formula, symmetry, case, method, remark, result, experiment
MgAl₅, P6̄2m, -, hybrid DFT (HSE06), doubtful, electronic density of states near the Fermi level (within about 0.2 eV) 0.392 states/eV per atom, -
Ta₁₀NiIr, P1̄, -, PET-OMat-S (machine-learned potential), -, GH 64.27 GPa; Hill Young's modulus EH 174.7 GPa; maximum phonon frequency at Γ (simulation cell) 185.0 cm-1; Poisson's ratio (Voigt–Reuss–Hill average) 0.359; aggregate compressional wave velocity VP 4.219 km/s; transverse elastic wave velocity in the polycrystal 1.976 km/s, -
La₂Ag₄ZnIn₃, Amm2, -, HSE12, doubtful, electronic density of states near the Fermi level (within about 0.2 eV) 0.425 states/eV per atom, -
Cu₂ZnIn₂Se₂S₃, Cm, -, DFT (PBEsol), -, formation energy -0.52 eV/atom, -
BaCa₃H₄N₄, I4mm, -, DFT (r2SCAN), doubtful: the cell and its end members may not have kept one structure, formation energy referenced to the I4mm phases of BaHN and CaHN 55.83 meV per atom, -
Ba2Sr2P2O, I4/mmm, -, DFT (PBEsol), -, calculated band gap 0.49 eV, -
yttrium niobate (YNbO₄), Cmmm, -, DFT (r2SCAN), -, V/N 13.3 A^3/atom, YNbO4 (C2/c): volume 12.36 Å³/atom (diffraction)
half-Heusler NbIrSn, -, -, hybrid DFT (HSE06), -, calculated minimum direct energy gap 1.849 eV, -
Li2ZrCl6, R-3, -, rev-vdW-DF2, without LO-TO splitting, highest optical phonon frequency at Γ 349 cm-1, -
monoclinic LiMnO2, C2/m, -, hybrid DFT (HSE06), not the ground state, calculated band gap 3.19 eV, -
Sc4InAl2N7, R3m, -, hybrid DFT (HSE06), -, calculated minimum direct energy gap 2.860 eV, -
LuCoPO, P4/nmm, +0.75% biaxial strain in the (001) plane, DFT (r2SCAN), -, electronic density of states near the Fermi level (within about 0.2 eV) 0.212 states/eV per atom; spin polarization P close to the Fermi level 33.00 %; largest local magnetic moment (spin contribution) 0.565 Bohr magnetons; E_strained − E_unstrained 1.269 meV per atom; mean in-plane stress σ∥ (positive = tensile) 1.954 GPa, -